Crystal & Space group & System & Functional & Remark & Result & observed \\
\hline
the gas-phase dissociative electron attachment e⁻ + Ta(NH2) → Ta⁻ + NH2 & - & - & PBE0-D3(BJ)//ωB97X-D3(BJ) & not checked against measurements; an atom's spin-orbit lowering may be too small & thermochemical onset at 0 K 3.84 eV & - \\
gaseous GaH2(OiPr) & - & name: dihydrido(isopropoxo)gallium & ωB97M-V//ωB97X-D3(BJ) & - & O 2p component of the MO emptied upon vertical ionization 66 %; C 2p component of the MO emptied upon vertical ionization 22 %; Ga 4p component of the MO emptied upon vertical ionization 6 %; r.m.s. radius of the orbital that loses an electron on vertical ionisation 1.5 angstrom & - \\
SiH3SiH2 adsorbed on Co/Si-terminated CoSi(100) precovered with 12.8 Si per nm² & - & 1.17 nm² cell & rev-vdW-DF2 & this method missed its lab check on clean surfaces & E$_{f}$ (vs. SiH$_{4}$(g), H$_{2}$(g)) -0.61 eV; adsorption energy difference from the bare surface (positive if weaker) 1.82 eV & - \\
w-GaN:Sc with Sc at 41.7% of cation sites, located in every other (0001) cation plane & - & no applied stress or strain, modeled with a Ga$_{28}$Sc$_{20}$N$_{48}$ cell & DFT (r2SCAN) & not checked against measurements & static k value perpendicular to the c-axis at fixed strain 11.41; static dielectric constant parallel to c at constant strain, ε$_{∥}$^S 12.75 & - \\
an adlayer of dmap on Ni/Si-terminated NiSi(111) & - & 1.54 nm² cell, dmap: 1-dimethylamino-2-propoxide & r2SCAN+rVV10//rev-vdW-DF2 & not checked against measurements; lies above a mixture of thinner and denser layers in rev-vdW-DF2 & average formation energy ΔE$_{form}$ per adsorbed species at 3.2 adsorbates/nm², with gaseous CH$_{4}$, H$_{2}$O, NH$_{3}$ and H$_{2}$ as references 3.36 eV & - \\
Si(111) capped by a monolayer of H, one on each topmost Si & - & etch step (*Si)GeH(OH)2 + HF(g) → *SiH + GeHF(OH)2(g) (HF breaking the last Ge-Si back bond), surface unit cell of 1.15 nm² & RPBE//r2SCAN+rVV10 & r2SCAN+rVV10 missed its lab check on barriers & intrinsic activation energy (relative to the adsorbed reactant) 1.92 eV; apparent activation barrier relative to the separated reactants 1.67 eV; barrier for the reverse step, starting from the adsorbed products 2.04 eV & - \\
Ru & P6$_{3}$/mmc & glide on (0001) with slip vector 1/3[1$\bar{1}$00], stretched by 3% perpendicular to the plane, with the work term for that constant stress included & PBEsol on r2SCAN geometries & not checked against measurements & unstable SFE with out-of-plane relaxation only 831 mJ/m²; generalized stacking fault energy (GSFE) at the end of the slip path, relaxed only normal to the fault plane 517 mJ/m² & - \\
Ni-Al compound Ni$_{2}$Al$_{3}$ & P$\bar{3}$m1 & $\mathrm{Cu_{Al}}$ defect, Al site, Wyckoff position 2d & DFT (r2SCAN) & - & relaxation volume V$_{rel}$ calculated with a supercell of 180 lattice sites -2.2 Å^3; shortest defect–Ni distance 2.45 angstrom; Bader charge on the Cu point-defect atom -0.38 e & - \\
amorphous InGaZnO with metal composition In:Ga:Zn = 3:2:1 in atomic ratio & - & - & DFT (r2SCAN) & a learned potential made the glass & fraction of O with CN = 2 0 %; fraction of O with CN = 3 50 %; fraction of O with CN = 4 49 %; fraction of O with CN = 5 1 % & - \\
amorphous In-Zn oxide (In:Zn = 1:3) & - & O atom (neighbours Zn at 1.87 Å (which has 4 O), Zn at 1.96 Å (4 O), In at 2.03 Å (5 O)), defect-free, quenched sample 3, 1 eV broadening, energy scale calibrated to ZnO's measured peak & r2SCAN with a full core hole & not checked against measurements; a learned potential made the glass & O K-edge absorption cross section at the 1st of 3 peaks 0.79 Mb; O K-edge absorption cross section at the 2nd of 3 peaks 0.72 Mb; O K-edge absorption cross section at the 3rd of 3 peaks 0.51 Mb & - \\
pair of neutral He and Sr atoms in vacuum & - & interaction energy as a fraction of the bare internuclear repulsion, lowest state identified & scalar-relativistic r2SCAN & not checked against measurements & φ(r = 3.5 Å) 0.000301; φ(r = 3.75 Å) 0.000217 & - \\
Ti & P63/mmc & interstitial N at the I2 stacking fault on (0001) & DFT (r2SCAN) & - & d$_{min}$(N–X) at the minimum-energy site in the fault, X = any neighbouring atom 2.053 angstrom; shortest interatomic distance to N at a site far from the fault 2.056 angstrom; defect relaxation volume away from the fault, in the bulk-like region 4.3 Å^3 & - \\
the reaction Mo(NH)(CO)4* → Mo(CO)4* + NH* on Mo/N-terminated β-Mo2N(001) & - & - & harmonic transition-state theory on RPBE//rev-vdW-DF2 & a bond is so stretched that an adsorbate may be little more than its pieces; a ligand is bound by another atom than usual & log₁₀(k_−1/s⁻¹), reverse step, per site with θ = 1 for each reacting adsorbate, T = 300 °C 8.9 & - \\
Ta((CH3)3CN)(N(CH3)2) adsorbed on N-terminated ε-TaN(10-11) & - & - & r2SCAN+rVV10//rev-vdW-DF2 & the same calculation in rev-vdW-DF2 missed its lab check & E$_{form}$ using solid Ta and CH$_{4}$, NH$_{3}$ and H$_{2}$ gases as references 1.93 eV & - \\
pair of neutral O and Mo atoms in vacuum & - & lowest-energy electronic state found & scalar-relativistic r2SCAN & - & HOMO level at 0.45 Å separation -4.59 eV; HOMO level at 0.5 Å separation -4.35 eV; HOMO level at 0.6 Å separation -3.82 eV; HOMO level at 0.7 Å separation -2.27 eV; HOMO level at 0.8 Å separation -3.07 eV; HOMO level at 0.9 Å separation -3.26 eV & - \\
reaction SiCl* → Cl* + Si* on Si-terminated NbSi$_{2}$(10$\bar{1}$2) & - & - & optB88-vdW//rev-vdW-DF2 & not checked against measurements & reaction energy relative to isolated adsorbed species, without coadsorbate interactions -0.16 eV & - \\
the gas-phase dissociative ionization e⁻ + Si(CH2Ph)Cl3 → SiCl3 + CH2Ph⁺ + 2 e⁻ & - & - & PBE0-D3(BJ)//ωB97X-D3(BJ) & not checked against measurements & thermochemical onset at 0 K 10.58 eV & - \\
Zr5Al3 & I4/mcm & - & r2SCAN+rVV10//rev-vdW-DF2 & a lower electronic state may exist & E$_{f}$ -0.4 eV per atom & formation enthalpy -384 kJ/mol (Knudsen effusion) \\
an O vacancy in amorphous InGaZnO4 (cooled at 270 K/ps) & - & Fermi level at the conduction band minimum, against ½O2 & HISS & a learned potential made the glass; not checked against measurements & σ(E$_{f}$) over sites, q = +2 0.79 eV & - \\
Pt-Ga compound Pt$_{3}$Ga & P4/mbm & r²SCAN geometry & HSE06 + Boltzmann transport with a constant mean free path & the same calculation in r2SCAN missed its lab check; the mean Hall coefficient's sign depends on the scattering that is assumed & ordinary low-field Hall coefficient R$_{H}$ for B ∥ a at 295 K (negative for electrons) -1.85 ×10⁻¹⁰ m³/C; ordinary weak-field Hall coefficient at 295 K with the field along the c axis (negative for electron-like carriers) -0.035 ×10⁻¹⁰ m³/C; directional mean of the ordinary Hall coefficient for ω$_{cτ}$ ≪ 1 at 295 K (R$_{H}$ < 0 for electrons) -1.25 ×10⁻¹⁰ m³/C & - \\
a-HfO$_{2}$ with 6.7 F/nm² & - & reaction Hf* + 4 F* + 2 SiI4(g) → Hf vacancy + HfF2I2(g) + 2 SiFI3(g) at a top Hf atom (originally bonded to 5 F and 1 O), surface unit cell of 1.19 nm² & HSE06-D3(BJ)//r2SCAN+rVV10 & r2SCAN+rVV10 missed its lab check on which materials etch; one patch of a glass that a learned potential made; the surface is metastable, as it has a lower form & overall reaction energy per removed atom 3.68 eV & - \\
zincite (ZnO) & - & $\mathrm{V_{Zn}}$–$\mathrm{Sn_{Zn}}$, charge +2, spin 1, about Cs symmetry, nucleus: O with 3 Zn at 2.00 to 2.02 Å, with the most spin, mean of 2 alike & hybrid DFT (HSE06) & - & isotropic ¹⁷O HFCC -26.8 MHz; axial component of the ¹⁷O hyperfine tensor, (A∥ − A$_{iso}$)/2 -63.8 MHz; ¹⁷O quadrupole coupling constant -13.6 MHz; EFG asymmetry (V$_{xx}$ − V$_{yy}$)/V$_{zz}$ 0.02; net unpaired spin inside the atomic Voronoi polyhedron 0.876 electrons; integrated s spin density inside the atomic PAW sphere 0.013 electrons & - \\
gaseous InCl2(OtBu) & - & - & PBE0-D3(BJ) & - & minimum In-Cl distance from the central atom to a ligand 2.300 angstrom; longest In–Cl coordination distance at the In center 2.313 angstrom; distance from the central In to the ligand O atom 1.958 angstrom; intrinsic atomic orbital partial charge on the central indium 1.12 e; net atomic charge of the central indium atom by Bader partitioning 1.69 e & - \\
wz-AlN:Ca,Ti with 8.33% Ca and 8.33% Ti as percentages of all cation sites & - & (0001) film, equibiaxial strain -3%, one SQS realization, cell contents Al$_{40}$Ca$_{4}$Ti$_{4}$N$_{48}$ & DFT (LDA) & not checked against measurements & unit-cell parameter a 3.067 angstrom; c-axis lattice parameter 5.097 angstrom & - \\
surface-hydroxylated m-ZrO$_{2}$($\bar{1}$11) having 4.5 bridging hydroxyls (OH) per nm² and then taking up 6.0 HCl/nm² & - & surface unit cell of 1.33 nm² & r2SCAN+rVV10 & a rebuilt layer, which a real surface needn't reach & average Bader charge, before surface modification, on surface Zr atoms that receive 1 added Cl 2.69 e; final-state mean Bader charge of surface zirconium bonded to 1 added Cl 2.66 e; starting mean length of the surviving Zr–O back bonds at surface Zr to which 1 added Cl will be bonded 2.177 angstrom; average backbond length to O after the modification for surface Zr bound to 1 of the added Cl (intact backbonds only) 2.159 angstrom & - \\
N adatom defect in free-standing monolayer MoTe$_{2}$ (2H phase) & - & - & hybrid DFT (HSE06) & the same atoms are lower as another defect; such values missed their lab check & acceptor level (−/0) above E$_{v}$ 1.26 eV; acceptor level (−/0) below E$_{c}$ 0.31 eV; vacuum-referenced (0/-1) charge transition level -3.96 eV & - \\
clean ruthenium (0001) versus OH-terminated amorphous SiO$_{2}$ (4.1 OH/nm²) & - & initial uptake of pentakis(dimethylamido)tantalum after the inhibitor acetylacetone (enol) (100 Pa; a full layer wherever it stays), precursor supplied at 10 Pa & transition-state theory on optB88-vdW//r2SCAN+rVV10 (no better than guessing on published processes) & r2SCAN+rVV10 missed its lab check on sticking probabilities; first steps on ideal surfaces, not a film's selectivity; one patch of a glass that a learned potential made; the slab has a lower form; this approach missed its lab check on selectivity; uptake on Ru(0001) is rough & log10[uptake rate on Ru(0001) / uptake rate on SiO$_{2}$] at 150 °C -5.5; log10[uptake rate on Ru(0001) / uptake rate on SiO$_{2}$] at 250 °C -6.5; log10[uptake rate on Ru(0001) / uptake rate on SiO$_{2}$] at 350 °C -7.1 & - \\
a Si dangling bond (backed by two Si and one O) near the interface of HfO2/nitrided SiO2 on Si(001) & - & 0.4 Å into the Si from interface 1, the upper (001) face of Si against SiO2, Fermi level at the VBM of Si, against H2 molecules & hybrid DFT (HSE06) & one site in one model; not checked against measurements & E$_{f}$ from the H-passivated site, q = +1 1.07 eV; E$_{f}$ from the H-passivated site, q = 0 1.36 eV; E$_{f}$ from the H-passivated site, q = -1 2.48 eV & - \\
wurtzite ZnO doped with Al (12.5% of cation sites), charge-compensated by cation vacancies (6.25% of cation sites) & - & cell and ions relaxed to zero stress, single Zn$_{39}$Al$_{6}$O$_{48}$ SQS cell & DFT (LDA) & not checked against measurements & thickness coupling coefficient kt² 9.1 % & - \\
gas-phase dissociative ionization e⁻ + tBuCl → CH3CClCH3⁺ + CH3 + 2 e⁻ & - & parent molecule: tert-butyl chloride & ωB97M-V//ωB97X-D3(BJ) & - & thermochemical onset at 0 K 10.80 eV & - \\
Al3Sc & Pm-3m & Mg on Al's site & LAK + defect scattering theory & not checked against measurements & residual resistivity per atomic percent in the dilute limit 1.92 μΩ cm per at.% & - \\
the gas-phase reaction BCl2(OMe) → BCl2 + OMe & - & - & r2SCAN-D4//PBE0-D3(BJ) & not checked against measurements & bond dissociation enthalpy, ΔH_298 528.4 kJ mol⁻¹ & - \\